Calculated properties

DFT-PBE predicts that orthorhombic RuCo<sub>4</sub>Si<sub>10</sub> [Immm, orthorhombic] (-1.5% isotropic strain within the (001) plane) has a unit-cell edge length a of 3.750 Å, a lattice constant b of 5.419 Å, a unit cell dimension c of 19.34 Å, a density of 5.219 g/cc, an avg. NN distance r<sub>NN</sub> of 2.319 Å and a minimum distance from Co to its nearest neighbors of 2.304 Å. DFT-PBE gives orthorhombic WCrGe<sub>2</sub>Si<sub>2</sub> [Amm2, orthorhombic] a unit-cell edge length a of 4.570 Å, a lattice constant b of 4.574 Å, a unit cell dimension c of 7.961 Å, a density of 8.727 g/cc, an avg. NN distance r<sub>NN</sub> of 2.590 Å and a minimum distance from W to its nearest neighbors of 2.603 Å. DFT-PBE predicts that monoclinic Zn<sub>2</sub>Si<sub>2</sub>S<sub>3</sub>Te<sub>3</sub> [C2/m, monoclinic] has a unit-cell edge length a of 19.37 Å, a lattice constant b of 3.735 Å, a unit cell dimension c of 6.639 Å, a density of 4.848 g/cc, an avg. NN distance r<sub>NN</sub> of 2.442 Å and a conventional-cell β of 108.2 deg. DFT-r2SCAN gives MoAlB MAB phase [Cmcm, orthorhombic] (at 5 GPa) a unit-cell edge length a of 3.184 Å, a lattice constant b of 13.86 Å, a unit cell dimension c of 3.080 Å, a density of 6.538 g/cc, an avg. NN distance r<sub>NN</sub> of 2.145 Å and a minimum distance from Al to its nearest neighbors of 2.290 Å. As measured, MoAlB (Cmcm) has a = 3.199, b = 13.922, c = 3.094 Å (single crystal, 293 K, single-crystal diffraction, on the paper's own axes). As measured, MoAlB (Cmcm) at ambient pressure has a density of 6.373 g/cm³.